DFT results

With r²SCAN, we obtain for orthorhombic Ag₂SO₄ (space group Fddd) a volume of 13.6 Å³/atom. As measured, it has a volume of 13.40 Å³/atom (diffraction). Calculations on PtGe (space group R-3m) with r²SCAN+SOC yield a density of states within about 0.2 eV of the Fermi level of 0.325 states/eV per atom and a mean Fermi velocity of 10.18 10⁵ m/s. Calculations on Zr₂CP (space group P4/mmm) with GGA-PBEsol yield a longitudinal speed of sound in a polycrystal of 7.472 km/s, a transverse speed of sound in a polycrystal of 4.443 km/s and an elastic Debye temperature of 588.0 K. With HSE, we obtain for NaAu2Cl3 (space group I4/mmm) (remark: doubtful: it relaxed to a cell whose proportions differ from the given one's by over 8%) an elastic constant C13 of 11.07 GPa, an elastic constant C33 of 151.8 GPa, an elastic constant C44 of 1.59 GPa and a Poisson's ratio (Hill average) of 0.305. With GGA-PBEsol, we obtain for fluorite-type HgF₂ a Poisson's ratio (Hill average) of 0.435, a longitudinal speed of sound in a polycrystal of 3.592 km/s, a transverse speed of sound in a polycrystal of 1.217 km/s and an elastic Debye temperature of 170.1 K. With rVV10, we obtain for VMoSSe3 (space group P3m1) a formation energy of -0.70 eV/atom. With BEEF-vdW, we obtain for SrAgO₂ (space group P4/mmm) (+1.6% [001] uniaxial strain, lateral dimensions fixed) (remark: without LO-TO splitting) a highest zone-center phonon of 511 cm-1. Calculations on Cs₂PbCl₂At₂ (space group I4/mmm) (-1% uniaxial strain parallel to [110]) with r²SCAN yield a lowest optical phonon at the zone centre (negative if imaginary) of 21.57 cm⁻¹, a mean electronic relative permittivity of 3.682 and a long-wavelength refractive index (mean over directions) of 1.919. Calculations on CuNbO₃ (space group C2/m) ((001) in-plane biaxial strain of +1%) with r²SCANh yield a volume of 13.9 Å³/atom. In experiments on unstrained CuNbO3 (C2/m), the volume is 13.54 Å³/atom (diffraction). With MGGAC, we obtain for AgInC₄N₄ (space group P-43m) (3 GPa) a calculated smallest direct gap of 4.469 eV. With r²SCAN, we obtain for ordered LaIn₀.₅Ga₁.₅Al₂ (space group Amm2) (+1.6% [001] uniaxial strain, lateral dimensions fixed) a calculated band gap of 0.00 eV. With r²SCAN+D3(BJ), we obtain for ZrPtSe₂Te₂ (space group Cm) a lattice constant a of 6.701 Å, a lattice constant b of 3.872 Å, a lattice constant c of 11.88 Å, a density of 7.535 g/cm³, a mean distance to the nearest neighbour of 2.676 Å and a mean distance from Zr to its 6 nearest neighbours of 2.796 Å. With r²SCAN+rVV10, we obtain for SnO (space group Pmn2₁) ((001) in-plane biaxial strain of -1%) a lattice constant a of 3.270 Å, a lattice constant b of 5.699 Å, a density of 5.902 g/cm³, a mean distance to the nearest neighbour of 2.116 Å, a shortest distance from O to its first shell of neighbours of 2.116 Å and a longest distance from O to its first shell of neighbours of 2.121 Å. Measurements on unstrained SnO (tetragonal, PbO (red) type, P4/nmm) find a density of 6.25 g/cm³. With r²SCAN, we obtain for Pb4SeS2Te (space group Cmmm) a calculated band gap of 0.42 eV. With HSE, we obtain for Ga3AlPAs3 (space group Pmm2) (+1.5% biaxial strain in the (001) plane) a calculated smallest direct gap of 1.747 eV. Calculations on KC₂O₂ (space group C2/m) (same cell size and shape as RbC₂O₂) with r²SCAN (remark: doubtful: it relaxed to a cell whose proportions differ from the given one's by over 8%) yield a lowest optical phonon at the zone centre (negative if imaginary) of 52.69 cm⁻¹, a mean electronic relative permittivity of 2.456 and a long-wavelength refractive index (mean over directions) of 1.567. With GGA-PBEsol, we obtain for K₂CN₂ (space group C2/m) a static dielectric constant of 7.0. With MACE-MPA-0 (machine-learned potential), we obtain for NaAgCdPbO₄ (space group I-4) a shear modulus (Hill average) of 15.60 GPa, a Young's modulus (Hill average) of 43.08 GPa, a highest zone-centre vibration of the computed cell of 490.8 cm⁻¹, an energy of mixing from Ag2CdPbO4 and Na2CdPbO4 in the I-42m structure of -4.419 meV/atom and a Poisson's ratio (Hill average) of 0.381. With GGA-PBEsol, we obtain for Sr₂AuO₄ (space group I4/mmm) a volume of 14.6 Å³/atom. With MACE-MPA-0 (machine-learned potential), we obtain for Ba3CaRu2O9 (space group P-3m1) a volume of 14.5 Å³/atom. When Ba3CaRu2O9 (P63/mmc) is measured, the volume is 14.60 Å³/atom (diffraction). Calculations on TiTaPdAl₃ (space group Amm2) with HSEsol yield a calculated band gap of 0.00 eV. With mBJ, we obtain for RbMg₄P₂As (space group P4/mmm) (+1.2% uniaxial strain parallel to [100]) a calculated band gap of 1.96 eV. Calculations on MoNiAs (space group P-62m) with GGA-PBEsol yield a bulk modulus of 232 GPa. With GGA-PBEsol, we obtain for ordered AlP₀.₄Sb₀.₄As₀.₂ (space group P1) a static dielectric constant of 12.3. Calculations on PdNb₂S₄Se₂ (space group C2/m) (+0.5% uniaxial strain parallel to [010]) with HSE06+D3(BJ) yield a density of states within about 0.2 eV of the Fermi level of 0.138 states/eV per atom, an energy relative to the unstrained cell of 0.241 meV/atom and a uniaxial stress, positive in tension of 0.764 GPa. Calculations on ordered InSe₀.₇₅S₀.₂₅ (space group R3m) (+0.5% uniaxial strain parallel to [11-20]) with rVV10 yield a volume of 29.8 Å³/atom. With GGA-PBEsol, we obtain for TiZnBi (space group I4/mmm) a bulk modulus of 75 GPa. Calculations on TiTaAgAl₅ (space group P4/mmm) with r²SCAN yield a density of states within about 0.2 eV of the Fermi level of 0.659 states/eV per atom. With MACE-MPA-0 (machine-learned potential), we obtain for YPt₂Zn₃ (space group Imm2) a shear modulus (Hill average) of 39.19 GPa, a Young's modulus (Hill average) of 105.9 GPa, a Poisson's ratio (Hill average) of 0.351, a longitudinal speed of sound in a polycrystal of 3.969 km/s, a transverse speed of sound in a polycrystal of 1.899 km/s and an elastic Debye temperature of 246.3 K. Calculations on Ba₃SrTa₂O₉ (space group P-3m1) ((0001) in-plane biaxial strain of +1%) with HSE yield a calculated band gap of 4.83 eV. Calculations on Hf₃Al₅B (space group R32) with r²SCAN yield a volume of 16.3 Å³/atom. Calculations on TiRuGa (space group Imma) with r²SCAN+SOC yield a formation energy of -0.42 eV/atom.